MoReSn2S8 (Pmm2, No. 25), neutral Re-on-Sn antisite (site 1 of 2), 24-atom cell / rev-vdW-DF2 / N(E) within ~0.4 eV of E_F 0.305 states/eV per atom
2H-SnS2 (P-3m1), sheet, 1 layer / PBE+D3(BJ) / formation energy from the elements -0.48 eV per atom
ScIn2Al3N6 (P31m), neutral Al vacancy, 36-atom cell / PBEsol / mean outward displacement of first-shell atoms from the defect site 0.318 Å / largest host-atom relaxation distance 0.409 Å
ordered Zr₀.₅Ti₀.₅N (Pmmn), (010) facet, 4.5 Å film / optB86b-vdW / calculated bandgap energy 0.00 eV
MoSeTe (P3m1), two-dimensional structure, 1 layer / rev-vdW-DF2 (remark: doubtful) / CBM depth below vacuum 4.39 eV
SnTaZrSe₅S, two-dimensional structure / MACE-MPA-0 (machine-learned potential) / enthalpy of mixing from the two-dimensional end members ZrTaSnS₆ and ZrTaSnSe₆ of the same structure type -2.857 meV/atom
chalcopyrite SnMgAs₂, (110) facet, 4.3 Å film / PBEsol+D3(BJ) / calculated lowest direct band-gap energy E_dir 1.263 eV
AlB₃N₄, two-dimensional structure / HSE06@PBE / CBM depth below vacuum 1.28 eV
molybdenum diselenide (MoSe₂) (P6₃/mmc), under -3% of biaxial strain in the (0001) plane / LAK / calculated largest energy gap near the Fermi level 1.037 eV / calculated ε(lowest unoccupied) − ε(highest occupied) 1.037 eV; vs measured: MoSe2 (P63/mmc): band gap 1.1 eV (n-type)
hcp Al (P63/mmc), (0001) surface, 9.4 Å film / MS2 (remark: doubtful: it includes the strain energy of another functional's geometry) / surface energy 0.97 J/m2; vs measured: Al (Fm-3m): mean surface energy 1.08 J/m² (at the melting point)
smithsonite (ZnCO3) (R-3c) / PBE / unit-cell parameter a 4.714 Å / cell parameter along the c axis 15.27 Å; vs measured: a = 4.653, c = 15.026 Å (smithsonite)
fluorite-type cobalt disilicide (Fm3̄m), (110) facet, 9.4 Å film / PBEsol / surface energy 1.98 J/m2
L12 Pt₃Mn, (111) facet, 9.1 Å film / r²SCAN / WF 5.12 eV
PdSi (P213), (001) surface, 7.3 Å film / MACE-MPA-0 (machine-learned potential) / surface energy 0.74 J/m2
B20 cobalt monogermanide, (001) facet, 9.3 Å film / PBE / surface energy 1.29 J/m2
ZrSiC₂ (P6₃mc), (101̄0) facet, 11.4 Å film / PBE / CBM depth below vacuum 2.95 eV
Pd₂BaCTe (Pmm2) / PBEsol / N(E) within ~0.4 eV of E_F 0.435 states/eV per atom
barium metaniobate (BaNb₂O₆) (P3̄1m) / PBE / mean atomic volume 15.9 Å3/atom; vs measured: BaNb2O6 (P21/c): volume 13.86 Å³/atom (diffraction)
ordered Mg₀.₅Zn₀.₅Se (P3m1), (112̄0) facet, 8.3 Å film / HSE06@PBE / calculated lowest direct band-gap energy E_dir 3.194 eV
TiW2 (Cmmm), (010) surface, 13.5 Å film / PBE / WF 4.55 eV
VTaO₅ (P2₁/m), (010) facet, 7.5 Å film / PBE / calculated bandgap energy 1.69 eV
ordered Ge₀.₅Si₀.₅O₂ (Cmmm), (010) facet, 15.3 Å film / PBE / surface energy 0.95 J/m2
Hf4Zr3Sn (Pmm2), neutral Zr vacancy (site 1 of 3), 32-atom cell / PBEsol / mean outward displacement of first-shell atoms from the defect site -0.032 Å / largest host-atom relaxation distance 0.124 Å
potassium hexabromostannate (K₂SnBr₆) (P2₁/c) / HSE06@PBE (remark: doubtful) / calculated largest energy gap near the Fermi level 2.791 eV
Co₅Fe₃ (Pmm2) / PBE / unit-cell parameter a 2.822 Å / b 4.004 Å / cell parameter along the c axis 8.026 Å
NaCl-type rubidium hydride, (110) facet, 4.2 Å film / optB86b-vdW / CBM depth below vacuum 1.35 eV
pyrite palladium diselenide, (110) facet, 9.0 Å film / optB88-vdW (remark: doubtful: it includes the strain energy of another functional's geometry) / surface energy 0.74 J/m2
LiCu₂Ni (P4/mmm) / LDA / unit-cell parameter a 3.512 Å / cell parameter along the c axis 3.415 Å
ordered Al₀.₃In₀.₅Ga₀.₂As (Pm) / r²SCAN / average bond length from In to its 4 closest atoms 2.619 Å / average bond length from Al to its 4 closest atoms 2.469 Å
InCo₂Sb (C2/m), (100) facet, 12.1 Å film / PBEsol / N(E) within ~0.2 eV of E_F 0.951 states/eV per atom
chalcopyrite copper gallium telluride / r²SCAN / mean atomic volume 27.3 Å3/atom
luzonite AlGa3As4 (P-43m), neutral H interstitial, 64-atom cell, from the pure elements / r2SCAN+rVV10 (remark: doubtful: it includes the strain energy of another functional's geometry) / E_f 1.92 eV